Calculated properties

With r2SCAN meta-GGA, we obtain for Ta2O5 (Cm) a volume of 12.8 Å³/atom. In experiments on Ta2O5 (Pmmm), the volume is 12.73 Å³/atom (diffraction).

Calculations on MgNi3F8 (R-3m) with r2SCAN+U+rVV10 yield a volume of 11.2 Å³/atom.

Calculations on K2BaCeO4 (P2/m) with r2SCAN meta-GGA yield a volume of 18.8 Å³/atom.

With r2SCAN+rVV10, we obtain for C5H8N2O (P-1) a volume of 8.6 Å³/atom. As measured, it has a volume of 9.76 Å³/atom (293 K, diffraction).

With r2SCAN meta-GGA, we obtain for La4Zn2Al (R-3m) a volume of 28.9 Å³/atom.

Calculations on Cr2Mn4Zn3C3 (C2/c) with r2SCAN meta-GGA yield a volume of 11.4 Å³/atom.

With r2SCAN meta-GGA, we obtain for TiMn2As4 (C2/m) a volume of 18.6 Å³/atom.

With r2SCAN meta-GGA, we obtain for CaAu2Ge2 (I4/mmm) a volume of 20.4 Å³/atom. When it is measured, the volume is 20.08 Å³/atom (diffraction).

With r2SCAN meta-GGA, we obtain for SrRhSn (C2/m) a volume of 26.2 Å³/atom.

With r2SCAN meta-GGA, we obtain for EuPdAt4O12 (C2) a volume of 14.8 Å³/atom.

With r2SCAN meta-GGA, we obtain for ScHfNi10 (Pmmm) a volume of 12.4 Å³/atom.

Calculations on BaZrAs (P4/nmm) with r2SCAN+rVV10 yield a volume of 32.5 Å³/atom.

Calculations on NaRuO2 (C2/m) with r2SCAN meta-GGA yield a volume of 10.8 Å³/atom. Experiment gives NaRuO2 (R-3m) a volume of 10.84 Å³/atom (diffraction).

With r2SCAN+rVV10, we obtain for Cs2Se2S (Cmc2_1) a volume of 36.6 Å³/atom.

Calculations on NaPd(SO4)2 (C2/m) with r2SCAN meta-GGA yield a volume of 12.6 Å³/atom.

Calculations on LiTl2PaS4 (P2/m) with r2SCAN+rVV10 yield a volume of 24.6 Å³/atom.

Calculations on IrPtZn2 (P4/mmm) with r2SCAN meta-GGA yield a volume of 13.8 Å³/atom.

With r2SCAN meta-GGA, we obtain for Mg3CuGa2 (Pnma) a volume of 18.0 Å³/atom.

Calculations on Y2CoGa (P21/m) with r2SCAN meta-GGA yield a volume of 22.3 Å³/atom.

Calculations on FeNi (P-6m2) with r2SCAN meta-GGA yield a volume of 11.1 Å³/atom. As measured, FeNi (P4/mmm) has a volume of 11.49 Å³/atom (diffraction).

With r2SCAN meta-GGA, we obtain for HfTiRh4Zn2 (P4/mmm) a volume of 14.4 Å³/atom.

With r2SCAN meta-GGA, we obtain for TiFe4P2 (P42/mnm) a volume of 12.3 Å³/atom.

Calculations on CuPtF6 (Cc) with r2SCAN meta-GGA yield a volume of 11.9 Å³/atom. In experiments on CuPtF6 (P-1), the volume is 12.28 Å³/atom (diffraction).

With r2SCAN meta-GGA, we obtain for Pd2As2O7 (C2/c) a volume of 13.5 Å³/atom.